Calculated properties

| Crystal | Space group | System | Method | Calculated band gap [eV] | measured |
|---|---|---|---|---|---|
| MoWS2Se2 | P3m1, no. 156 | - | rev-vdW-DF2 | 0.80 | MoWS2Se2 (alloy, P63/mmc): optical gap = 1.74 eV (nanostructure, UV-Vis absorbance) |
| Ba4HfO6 | R-3c | +1% biaxial strain in the (0001) plane | PW91 | 3.02 | - |
| ordered Sc0.25Al0.75N | Pm-3m, no. 221 | P = 8 GPa | PBE0 | 4.11 | - |
| ordered Ge0.5Si0.5O2 | I4_1/a, no. 88 | in the SnSiO4 lattice | DFT-PBEsol | 0.91 | - |